Computed values

| Crystal | Symmetry | System | Theory | Remark | Result | experimental value |
|---|---|---|---|---|---|---|
| HgBeS2 | R3m, #160 | - | LDA | - | hole conductivity effective mass (directional harmonic mean) 0.313 m_0; Voigt–Reuss–Hill shear modulus 30.07 GPa; modulus of elasticity (Hill average) 79.65 GPa; elastic modulus C11 100.6 GPa; elastic modulus C12 46.48 GPa | - |
| CaCd2P2 | P-3m1, #164 | - | r²SCAN+D3(BJ) | - | hole conductivity effective mass (directional harmonic mean) 0.220 m_0 | - |
| Mg3ZnF8 | Immm, #71 | - | PBE+D3(BJ) | doubtful | hole conductivity effective mass (directional harmonic mean) 2.097 m_0 | - |
| zinc-blende ZnS | F-43m, #216 | at 5 GPa | PBE | - | hole conductivity effective mass (directional harmonic mean) 0.372 m_0 | ZnS (zincblende, F-43m) at ambient pressure: hole mass = 0.59 m_e (300 K) |
| gallium(III) phosphide (GaP) | - | at 1.5 GPa | RPBE | - | hole conductivity effective mass (directional harmonic mean) 0.199 m_0 | GaP (cubic, F-43m) at ambient pressure: hole mass = 0.6 m_e |
| lanthanum oxychloride (LaOCl) | P4/nmm, #129 | at 1.5 GPa | PBEsol | doubtful | hole conductivity effective mass (directional harmonic mean) 1.469 m_0 | - |
| Al3PSb2 | I-4m2, #119 | - | PBEsol | - | hole conductivity effective mass (directional harmonic mean) 0.209 m_0 | - |
| cubic antiperovskite Ca3NSb | - | (111)-plane biaxial strain: -3% | r²SCAN | - | hole conductivity effective mass (directional harmonic mean) 0.196 m_0; E(ε) − E(0) 20.12 meV/atom; mean in-plane stress σ_∥ (positive = tensile) -5.005 GPa | - |
| rock-salt cesium fluoride | Fm-3m, #225 | at 2 GPa | PBEsol | - | hole conductivity effective mass (directional harmonic mean) 1.613 m_0 | - |
| zinc-blende BP | F-43m | +1.6% uniaxial strain along [001] | PBE+D3(BJ) | - | hole conductivity effective mass (directional harmonic mean) 0.281 m_0; E(ε) − E(0) 2.939 meV/atom; uniaxial stress (+ tensile, − compressive) 5.203 GPa | - |
| Ga2ScN3 | I-4m2, #119 | at the lattice parameters of Ga2AlN3 | PBEsol | - | hole conductivity effective mass (directional harmonic mean) 0.923 m_0 | - |
| 3C-SiC | F-43m | +1.5% biaxial strain in the (110) plane | PBEsol | - | hole conductivity effective mass (directional harmonic mean) 0.493 m_0; Voigt–Reuss–Hill shear modulus 181.9 GPa; modulus of elasticity (Hill average) 419.0 GPa; E(ε) − E(0) 7.712 meV/atom; mean in-plane stress σ_∥ (positive = tensile) 8.041 GPa | unstrained SiC (3C, F-43m): hole mass = 0.45 m_e; unstrained SiC (zinc blende (3C, beta), F-43m): shear modulus = 192 GPa (quoted earlier experiment); unstrained SiC (β, F-43m): Young's modulus = 466 GPa (CVD material, approximate value) |
| PbZn2S2Se | I-4m2, #119 | - | PBEsol | - | hole conductivity effective mass (directional harmonic mean) 0.387 m_0 | - |
| cubic BAs | F-43m | +3% biaxial strain in the (001) plane | PBE+D4 | - | hole conductivity effective mass (directional harmonic mean) 0.217 m_0; E(ε) − E(0) 22.18 meV/atom; mean in-plane stress σ_∥ (positive = tensile) 8.294 GPa | - |
| vacancy-ordered double perovskite rubidium hexachlorozirconate | Fm-3m, #225 | at the lattice parameters of Rb2TiCl6 | PBE | doubtful | hole conductivity effective mass (directional harmonic mean) 1.489 m_0 | - |
| B3 aluminium phosphide | - | at 1.5 GPa | LDA | - | hole conductivity effective mass (directional harmonic mean) 0.350 m_0 | - |
| B2AsSb | R3m, #160 | at 2 GPa | LDA | - | hole conductivity effective mass (directional harmonic mean) 0.229 m_0 | - |
| cadmium telluride (CdTe) | - | - | PBE | - | hole conductivity effective mass (directional harmonic mean) 0.136 m_0 | hole mass = 0.75 m_e (zincblende, 300 K) |
| Sr2ClF3 | Pn-3m | - | LDA | doubtful | hole conductivity effective mass (directional harmonic mean) 1.337 m_0 | - |
| CaF2 | Fm-3m | at 5 GPa | GLLB-SC | - | hole conductivity effective mass (directional harmonic mean) 2.359 m_0 | - |
| quicklime (CaO) | - | - | rev-vdW-DF2 | - | hole conductivity effective mass (directional harmonic mean) 0.833 m_0 | - |
| ScGaN2 | R-3m, #166 | - | LDA | - | hole conductivity effective mass (directional harmonic mean) 0.651 m_0 | - |